Simulation summary

r²SCAN predicts that trigonal Hg2MgTe6Zn3 (space group P3m1, no. 156) has a cell length a of 4.458 Å, a c-axis length of 22.10 Å, a mass per unit volume of 6.056 g cm⁻³ and a mean NN distance of 2.706 Å.
GGA-PBEsol predicts that trigonal Cu3KO2 (space group P-3m1, no. 164) has a calculated Eg of 1.30 eV.
r²SCAN gives monoclinic F2K3N4Na (space group Cm, no. 8) an E_f of -1.22 eV/atom.
HSE predicts that orthorhombic HfO2 (space group Pbca, no. 61) has a calculated Eg (direct) of 5.975 eV. As measured, HfO2 (phase not stated) has a smallest direct gap of 5.9 eV.
PET-OMat-S+D3(BJ) (machine-learned potential) predicts that tetragonal H2NNa (space group P-42_1m, no. 113) (-1% biaxial strain in the (001) plane) (remark: without LO-TO splitting) has a highest Γ-point phonon frequency of 3301 cm⁻¹. In experiments on unstrained H2NNa (Fddd), the highest zone-centre phonon is 3261 cm⁻¹ (powder, 295 K, Raman spectroscopy).
r²SCAN+D3(BJ) predicts that XeF2 (space group I4/mmm) (remark: without LO-TO splitting) has a highest Γ-point phonon frequency of 489 cm⁻¹.
GGA-PBEsol predicts that orthorhombic AlB2GaSb4 (space group Pmm2, no. 25) (+2% biaxial strain in the (001) plane) has a lowest optical phonon frequency at Γ (imaginary shown as negative) of 64.80 cm⁻¹.
AM05 predicts that monoclinic BrCd3I2P (space group Pm, no. 6) has an E_f of -0.51 eV/atom.
r²SCAN predicts that BaAuSi2Ge (space group I4mm) has a mass per unit volume of 7.151 g cm⁻³, a mean NN distance of 2.720 Å, a cell length a of 4.565 Å, a c-axis length of 10.32 Å and an average nearest-neighbor distance at the 4-coordinate Si site of 2.577 Å.
rev-vdW-DF2 predicts that CaScTeSe (space group R3m) has an electronic density of states near the Fermi level (within about 0.2 eV) of 0.549 states/eV per atom and a mean Fermi speed of 4.045 10⁵ m/s.
r²SCAN+SOC gives tetragonal SbVZr (space group I4/mmm, no. 139) an atomic volume of 19.5 Å3/atom.
HSE predicts that orthorhombic Ge2Si2TaV (space group Amm2, no. 38) has a calculated Eg of 0.00 eV.
SCAN+rVV10 gives tetragonal Bi2O2Se (space group I4/mmm, no. 139) (+3% biaxial strain in the (110) plane) an atomic volume of 19.2 Å3/atom. Experimentally, unstrained Bi2O2Se (I4/mmm) has a volume of 18.49 Å³/atom (diffraction).
r²SCAN gives tetragonal Mo5Pt2Ta (space group P-4m2, no. 115) an atomic volume of 15.8 Å3/atom.
r²SCAN gives Zr5Ni3 (space group P4/mmm) an E_f of -0.26 eV/atom.
HSE gives orthorhombic CdPtRhZn (space group Pmmm, no. 47) (on the lattice of RhPtZnIn) a calculated Eg of 0.00 eV.